Formula & Space group & System & observed & Method & Remark & Result \\
\hline
InAl$_3$O$_6$ & R3, No. 146 & - & - & LDA & - & m$_h$* (harmonic average over directions) 2.224 m0 \\
K2MoCl6 & Fm-3m & - & volume 26.55 Å³/atom (diffraction) & LDA & - & atomic volume 23.4 Å³ per atom \\
MgCdSSe & P3m1, No. 156 & +2.4% [11$\bar{2}$0] uniaxial strain & - & PBEsol & - & lattice parameter a 4.162 Å; lattice parameter c 6.694 Å; ρ 4.027 g cm⁻³; ⟨d$_{NN}$⟩ 2.498 Å; distance from sulfur to the closest atom in its first coordination shell 2.447 Å; longest center-to-vertex distance in the S coordination polyhedron 2.552 Å \\
FeGaO$_2$Cl$_2$ & - & two-dimensional structure & - & LDA & - & net magnetic moment μ 0.00 μ_B/atom \\
NiAuIn & P3m1, No. 156 & - & - & r2SCAN & - & near-Fermi-level density of states (DOS, window half-width ≈ 0.4 eV) 0.452 states/eV per atom \\
HfTi$_2$IrSi$_4$ & Pm, No. 6 & (001) in-plane biaxial strain of +3% & - & PBE & - & calculated electronic band gap 0.00 eV \\
BaSrTi$_2$O$_6$ & Cm, No. 8 & -0.5% [010] uniaxial strain & - & SevenNet-0+D3(BJ) (machine-learned potential) & - & atomic volume 12.6 Å³ per atom \\
Sr$_4$HgSnS$_6$ & P$\bar{3}$m1, No. 164 & - & - & PBE & - & formation energy -1.48 eV/atom \\
Pb$_2$TiSnO$_6$ & I4mm, No. 107 & -2% [100] uniaxial strain & - & SevenNet-l3i5 (machine-learned potential) & - & strain energy per atom 3.292 meV per atom; uniaxial stress (tension positive) -3.898 GPa \\
CdCr$_2$S$_4$ thiospinel & - & (001) in-plane biaxial strain of -0.5% & unstrained CdCr2S4 (spinel, Fd-3m): optical gap 1.57 eV (absorption edge) & PBE & - & calculated electronic band gap 0.49 eV \\
Pt$_2$LaZn & P4/mmm, No. 123 & - & - & PBE & - & C$_{13}$ 97.92 GPa; C$_{33}$ 203.9 GPa; C$_{44}$ 22.70 GPa; ν$_H$ 0.392; polycrystalline longitudinal sound velocity 3.322 km/s; transverse elastic wave velocity in the polycrystal 1.399 km/s \\
SnGeO$_4$ & Cmmm, No. 65 & (001) in-plane biaxial strain of +2% & - & PET-OMat-S (machine-learned potential) & - & strain energy per atom 7.590 meV per atom; half-trace of the in-plane stress tensor (compression negative) 5.185 GPa \\
ceria (CeO2) & Fm-3m & - & electronic permittivity 5.31 (single crystal, transmissivity and reflectivity), refractive index 2.2 (fluorite, infrared) & PBEsol & - & lowest q = 0 optical phonon frequency ν$_{opt}$ (minus sign if imaginary) 279.8 cm⁻¹; average ε$_∞$ 7.819; n$_{avg}$ (long-wavelength limit, mean over directions) 2.796; linear birefringence (e-ray index minus o-ray index) 0.000 \\
YScTa2O8 & P2 & - & - & PBEsol & doubtful & electron band mass 1.73 m0 \\
WVO$_4$ & P2/c, No. 13 & - & - & MACE-MPA-0 (machine-learned potential) & without LO-TO splitting & highest phonon wavenumber at q = 0 (without LO–TO splitting) 680 cm⁻¹ \\
In$_2$AlGaO$_6$ & R3, No. 146 & (0001) in-plane biaxial strain of +2% & - & PBEsol & - & lattice parameter a 5.313 Å; lattice parameter c 13.38 Å; ρ 6.432 g cm⁻³; ⟨d$_{NN}$⟩ 1.978 Å; distance from gallium to the closest atom in its first coordination shell 1.966 Å; longest center-to-vertex distance in the Ga coordination polyhedron 2.116 Å \\